{"compound": "Cs2YbBrCl3", "space_group": "No. 107", "method": "r²SCAN + spin-orbit coupling", "valence spin splitting [meV]": 0.00, "conduction spin splitting [meV]": 0.00}
{"compound": "cesium indium aluminum chloride Cs2InAlCl6", "space_group": "No. 225", "method": "HSE", "theoretical band gap [eV]": 3.5}
{"compound": "hafnium cobalt silicide Hf4Co4Si7", "space_group": "No. 139", "method": "r²SCAN", "remark": "metallic, and in good metals electrons carry most of the heat", "bulk over shear modulus": 1.49, "longitudinal sound speed [km/s]": 6.34, "transverse sound speed [km/s]": 3.77, "mean sound speed [km/s]": 4.17, "Debye temperature [K]": 520, "minimum lattice thermal conductivity [W/(m K)]": 1.4}
{"compound": "Y-In compound YIn", "space_group": "No. 62", "method": "r²SCAN", "width of hyperbolic range [eV]": 0.00, "mean interband ε2 from 800 to 2500 nm": 31}
{"compound": "Ba3(Te2O5)(TeO3)Br2", "space_group": "No. 62", "method": "r²SCAN", "nearest neighbours (Te–O) [Å]": 1.84, "nearest neighbours (Ba–O) [Å]": 2.67, "nearest neighbours (Te–Br) [Å]": 3.32, "nearest neighbours (Ba–Br) [Å]": 3.38}
{"compound": "SrCa", "space_group": "Pmmn", "method": "r²SCAN", "nearest neighbours (Ca–Ca) [Å]": 4.01, "nearest neighbours (Sr–Ca) [Å]": 4.03}
{"compound": "Cd2TeS", "space_group": "No. 115", "method": "GW (G₀W₀@r²SCAN)", "theoretical band gap [eV]": 1.6}
{"compound": "potassium silver americium telluride KAgAmTe3", "space_group": "No. 63", "method": "r²SCAN+rVV10", "sizes of spin moments (with spin-orbit coupling, Am) [μB]": 5.85, "sizes of spin moments (with spin-orbit coupling, Te) [μB]": 0.16}
{"compound": "SrScInBr6", "space_group": "P-31c", "method": "r²SCAN+rVV10", "field gradient Vzz (Sr) [×10²¹ V/m²]": 2.36, "field gradient's asymmetry (Sr)": 0.00, "quadrupole coupling size (Sr) [MHz]": 17.4, "highest NQR line (Sr) [MHz]": 2.90, "field gradient Vzz (Sc) [×10²¹ V/m²]": -0.173, "field gradient's asymmetry (Sc)": 0.00}
{"compound": "LaAuOTe", "space_group": "No. 67", "method": "r²SCAN", "distance to the next valence band [eV]": 0.43}
{"compound": "Co2AlGe", "space_group": "P4/mmm", "method": "r²SCAN", "nearest neighbours (Co–Al) [Å]": 2.47, "nearest neighbours (Co–Ge) [Å]": 2.47}
{"compound": "Na2GeIr2S6", "space_group": "No. 12", "method": "r²SCAN", "volume [Å³ per atom]": 20}
{"compound": "iridium aluminum germanide IrAl6Ge2", "space_group": "No. 189", "method": "r²SCAN", "states at the Fermi level [per eV per atom]": 0.16}
{"compound": "rubidium silver lutetium fluoride Rb2AgLuF6", "space_group": "No. 87", "method": "HSE", "theoretical band gap [eV]": 4.9}
{"compound": "CaMo(PO4)2", "space_group": "No. 12", "method": "r²SCAN+U", "formation energy [eV per atom]": -2.7}
{"compound": "Cs3Zr7BCl20", "space_group": "No. 167", "method": "r²SCAN+rVV10", "volume [Å³ per atom]": 26, "measured": "volume = 26.29 Å³/atom (diffraction)"}
{"compound": "lanthanum ruthenium indium carbide La2RuInC", "space_group": "No. 123", "method": "r²SCAN", "electrons per atom (filled shells, In 5s)": 1.2, "band centre from the Fermi level (filled shells, In 5s) [eV]": -5.55, "electrons per atom (filled shells, In 5p)": 1.9, "band centre from the Fermi level (filled shells, In 5p) [eV]": -1.60, "electrons per atom (filled shells, C 2p)": 3.1, "band centre from the Fermi level (filled shells, C 2p) [eV]": -3.12}
{"compound": "barium copper sulfide Ba2CuS3", "space_group": "No. 71", "method": "r²SCAN+rVV10", "unscreened plasma energy of free electrons [eV]": 2.32, "least unscreened plasma energy over polarisations [eV]": 0.26, "lowest plasmon [eV]": 1.60, "interband onset [eV]": 1.92, "width of clear window above plasmon [eV]": 0.32, "sunlight absorbed by an opaque piece [%]": 73}
{"compound": "Ca3CuRhO6", "space_group": "C2/c", "method": "r²SCAN", "electron density of states mass [m_e]": 6.6, "effective density of conduction states at 300 K [per cm³]": 4.2e+20, "distance to the next conduction band of its spin [eV]": 0.00, "distance to the conduction bottom of the other spin [eV]": 0.74, "hole mass [m_e]": 4.8, "hole density of states mass [m_e]": 4.0}
{"compound": "PrNdN2", "space_group": "R-3m", "method": "r²SCAN", "electron effective mass [electron masses]": 0.11}
{"compound": "NaCe3S6", "space_group": "Cmc21", "method": "HSE", "sizes of the largest moments within atomic spheres (Ce) [μB]": 0.67, "sizes of the largest moments within atomic spheres (S) [μB]": 0.13}
{"compound": "Sr-Mg-Au-In compound Sr2Mg4Au3In", "space_group": "No. 115", "method": "r²SCAN", "volume [Å³ per atom]": 25}
{"compound": "Sm2MnTiO6", "space_group": "P21/c", "method": "HSE", "remark": "4f levels left out", "theoretical least direct gap [eV]": 3.15}
{"compound": "PtHBr", "space_group": "No. 40", "method": "r²SCAN+rVV10 shifted to the HSE06 gap", "onset of direct absorption at 1 per μm [eV]": 2.78, "theoretical onset above band gap [eV]": 0.20, "onset of direct absorption at 10 per μm [eV]": 2.89, "direct absorption at 589 nm [per μm]": 0.00, "efficiency of an ideal solar cell 0.5 μm thick by direct absorption [%]": 6.7}